compound & symmetry & system & functional & result & experiment \\
\hline
CdZnW2O8 & P2 & +1.2% uniaxial strain parallel to [100] & PBEsol & lattice constant a 4.896 Å; lattice constant b 5.814 Å; lattice constant c 4.988 Å; density 7.879 g/cm³; mean distance to the nearest neighbour 1.896 Å; shortest distance from Zn to its first shell of neighbours 2.056 Å & - \\
NiCuIn & P3m1 & pressurized to 10 GPa & PBEsol & lattice constant a 4.187 Å; lattice constant c 10.34 Å; density 10.03 g/cm³; mean distance to the nearest neighbour 2.512 Å; shortest distance from Cu to its first shell of neighbours 2.532 Å; longest distance from Cu to its first shell of neighbours 3.009 Å & - \\
Ta4SnSe10 & R3m & +2.4% biaxial strain parallel to (0001) & PBE+D3(BJ) & lattice constant a 3.562 Å; lattice constant c 92.73 Å; density 7.979 g/cm³; mean distance to the nearest neighbour 2.644 Å; shortest distance from Se to its first shell of neighbours 2.623 Å; longest distance from Se to its first shell of neighbours 2.714 Å & - \\
Ti2NbTa2C5 & C2/m & +1.5% biaxial strain parallel to (100) & PBE & lattice constant a 10.34 Å; lattice constant b 3.182 Å; lattice constant c 7.780 Å; density 9.148 g/cm³; mean distance to the nearest neighbour 2.184 Å; shortest distance from C to its first shell of neighbours 2.165 Å & - \\
Li3Al2GaO6 & C2/m & - & PBEsol & lattice constant a 4.923 Å; lattice constant b 8.526 Å; lattice constant c 5.035 Å; density 3.998 g/cm³; mean distance to the nearest neighbour 1.966 Å; β of the conventional cell 109.0 ° & - \\
TaW2MoN4 & P-3m1 & - & r2SCAN & lattice constant a 2.859 Å; lattice constant c 11.59 Å; density 14.18 g/cm³; mean distance to the nearest neighbour 2.187 Å; shortest distance from N to its first shell of neighbours 2.171 Å; longest distance from N to its first shell of neighbours 2.216 Å & - \\
InGaPAs & Pmm2 & -1.5% biaxial strain parallel to (001) & PBE & lattice constant a 4.050 Å; lattice constant b 4.076 Å; lattice constant c 5.962 Å; density 4.901 g/cm³; mean distance to the nearest neighbour 2.471 Å; shortest distance from In to its first shell of neighbours 2.561 Å & - \\
TaTiO4 & Cmmm & +1.5% biaxial strain parallel to (100) & PBE & lattice constant a 6.641 Å; lattice constant b 6.916 Å; lattice constant c 3.068 Å; density 6.902 g/cm³; mean distance to the nearest neighbour 2.023 Å; shortest distance from Ta to its first shell of neighbours 2.011 Å & - \\
Ti2CS2 & I4/mmm & pressurized to 2 GPa & PBE+D3(BJ) & lattice constant a 4.038 Å; lattice constant c 9.721 Å; density 3.600 g/cm³; mean distance to the nearest neighbour 2.220 Å; shortest distance from C to its first shell of neighbours 2.019 Å; longest distance from C to its first shell of neighbours 2.019 Å & - \\
Cu2MnSn & Cmcm & -2.25% biaxial strain parallel to (100) & r2SCAN & lattice constant a 5.826 Å; lattice constant b 9.459 Å; lattice constant c 4.263 Å; density 8.503 g/cm³; mean distance to the nearest neighbour 2.638 Å; shortest distance from Cu to its first shell of neighbours 2.607 Å & - \\
AuGaAl & F-43m & - & PBE & lattice constant a 6.106 Å; density 8.570 g/cm³; mean distance to the nearest neighbour 2.644 Å & - \\
Sb2Se2Te & - & sheet & r2SCAN & lattice constant a 4.118 Å; mean distance to the nearest neighbour 2.879 Å; height between the outermost atoms 7.144 Å; shortest distance from Se to its first shell of neighbours 2.811 Å; longest distance from Se to its first shell of neighbours 2.811 Å & - \\
Ta3O7F & Cmmm & - & PBE & lattice constant a 6.505 Å; lattice constant b 10.80 Å; lattice constant c 3.875 Å; density 8.218 g/cm³; mean distance to the nearest neighbour 1.984 Å & a = 6.478, b = 10.496, c = 3.907 Å (on the paper's own axes) \\
Al2Cu & Immm & - & PBE & lattice constant a 2.810 Å; lattice constant b 3.800 Å; lattice constant c 8.274 Å; density 4.417 g/cm³; mean distance to the nearest neighbour 2.700 Å & Al2Cu (θ, I4/mcm): density 4.36 g/cm³ \\
Cu2CdSnO4 & P312 & - & PBEsol & lattice constant a 5.750 Å; lattice constant c 11.59 Å; density 6.340 g/cm³; mean distance to the nearest neighbour 1.907 Å; shortest distance from O to its first shell of neighbours 1.787 Å; longest distance from O to its first shell of neighbours 1.849 Å & - \\
TiAgAl2 & Fm-3m & - & PBE & lattice constant a 6.411 Å; density 5.287 g/cm³; mean distance to the nearest neighbour 2.776 Å & - \\
Pr2O3 (praseodymium(III) oxide) & P-3m1 & - & PBEsol & lattice constant a 3.780 Å; lattice constant c 5.858 Å; density 7.554 g/cm³; mean distance to the nearest neighbour 2.342 Å & a = 3.858, c = 6.012 Å (hexagonal), density 6.9 g/cm³ (hexagonal, 298 K) \\
Na3BiSe3 & P213 & pressurized to 0.5 GPa & PBE & lattice constant a 8.965 Å; density 4.746 g/cm³; mean distance to the nearest neighbour 2.859 Å; shortest distance from Se to its first shell of neighbours 2.736 Å; longest distance from Se to its first shell of neighbours 2.736 Å; change in volume -2.462 % & - \\
SiO2 (silica) & Ima2 & - & PBE & lattice constant a 9.903 Å; lattice constant b 8.642 Å; lattice constant c 5.162 Å; density 1.807 g/cm³; mean distance to the nearest neighbour 1.622 Å; shortest distance from Si to another atom 1.616 Å & SiO2 (hexagonal): density 2650 kg/m³, or 2.65 g/cm³ (298 K) \\
O3-nickel dioxide & - & -1.2% biaxial strain parallel to (0001) & PBE+D3(BJ) & lattice constant a 2.781 Å; lattice constant c 14.41 Å; density 4.680 g/cm³; mean distance to the nearest neighbour 1.871 Å; shortest distance from O to its first shell of neighbours 1.871 Å; longest distance from O to its first shell of neighbours 1.871 Å & - \\
Pb2TiHfO6 & Amm2 & pressurized to 1.5 GPa & PBEsol & lattice constant a 4.009 Å; lattice constant b 7.968 Å; lattice constant c 8.188 Å; density 9.355 g/cm³; mean distance to the nearest neighbour 2.042 Å; shortest distance from O to its first shell of neighbours 1.795 Å & - \\
Ag3In3SnSb & Pmm2 & -2.4% uniaxial strain parallel to [010] & PBEsol & lattice constant a 4.389 Å; lattice constant b 5.826 Å; lattice constant c 7.159 Å; density 8.243 g/cm³; mean distance to the nearest neighbour 2.875 Å; shortest distance from Ag to its first shell of neighbours 2.819 Å & - \\
LiCaVO4 & Cmcm & - & PBE+U & lattice constant a 6.070 Å; lattice constant b 9.150 Å; lattice constant c 6.669 Å & - \\
Ba4Al2TaNbO12 & I4/mmm & - & PBE & lattice constant a 5.704 Å; lattice constant c 16.16 Å; density 6.754 g/cm³; mean distance to the nearest neighbour 2.146 Å & - \\
Y2Sc4InN7 & I4mm & - & PBEsol & lattice constant a 3.271 Å; lattice constant c 32.38 Å; density 5.470 g/cm³; mean distance to the nearest neighbour 2.220 Å & - \\
BaAlGeH & P3m1 & -1.5% uniaxial strain parallel to [0001] & PBEsol & lattice constant a 4.339 Å; lattice constant c 5.013 Å; density 4.834 g/cm³; mean distance to the nearest neighbour 2.148 Å; shortest distance from Al to its first shell of neighbours 1.740 Å; longest distance from Al to its first shell of neighbours 1.740 Å & unstrained BaAlGeH (P3m1): a = 4.345 Å (powder diffraction) \\
K2MnZnF6 & P4/mmm & - & PBE+U & lattice constant a 4.205 Å; lattice constant c 8.371 Å & - \\
Mn3Co3Sn2 & Amm2 & -1% biaxial strain parallel to (001) & PBE & lattice constant a 4.282 Å; lattice constant b 5.479 Å; lattice constant c 9.330 Å; density 8.785 g/cm³; mean distance to the nearest neighbour 2.531 Å; shortest distance from Co to its first shell of neighbours 2.454 Å & - \\
Hf4CN2 & Cmme & pressurized to 5 GPa & r2SCAN & lattice constant a 6.379 Å; lattice constant b 9.078 Å; lattice constant c 6.378 Å; density 13.56 g/cm³; mean distance to the nearest neighbour 2.222 Å; shortest distance from Hf to its first shell of neighbours 2.176 Å & - \\
cubic BaFeO3 & Pm-3m & - & PBEsol & lattice constant a 3.904 Å; density 6.729 g/cm³; mean distance to the nearest neighbour 2.114 Å & a = 3.97 Å (cubic perovskite, powder); BaFeO3 (perovskite type): density 6.303 g/cm³ (X-ray cell volume) \\
Er3V2C6 & P63/m & - & PBE & lattice constant a 8.303 Å; lattice constant c 4.892 Å & - \\
Pb3SnRu2O9 & P4/mmm & - & PBEsol & lattice constant a 3.983 Å; lattice constant c 11.96 Å; density 9.511 g/cm³; mean distance to the nearest neighbour 2.133 Å; shortest distance from Sn to its first shell of neighbours 1.991 Å; longest distance from Sn to its first shell of neighbours 2.080 Å & - \\